Simulation summary

| formula | space group | case | functional | result | experiment |
|---|---|---|---|---|---|
| TaNbC | P3m1 | Sc substituting for Nb, 1 in 9 | DFT (PBEsol) | cell parameter a 3.107 angstrom; lattice parameter c 4.946 angstrom; average nearest-neighbor distance at the 3-coordinate dopant site 2.253 angstrom; relative variation of the volume per atom 0.583 % | - |
| OPYZn | R-3m | - | DFT (PBEsol) | cell parameter a 3.848 angstrom; lattice parameter c 29.99 angstrom; ρ 5.213 g/cm^3; mean nearest-neighbour (NN) spacing 2.295 angstrom; shortest interatomic distance 2.237 angstrom | a = 3.883 Å |
| B20 cobalt monogermanide | P2_13 | Al substituting for Ge, 1 out of 16 | DFT (PBE) | cell parameter a 4.630 angstrom; average nearest-neighbor distance at the 13-coordinate dopant site 2.657 angstrom; relative variation of the volume per atom -0.363 % | - |
| γ-indium(III) selenide | - | - | DFT (PBEsol) | cell parameter a 7.152 angstrom; lattice parameter c 19.44 angstrom | a = 7.11, c = 19.3 Å (hexagonal) |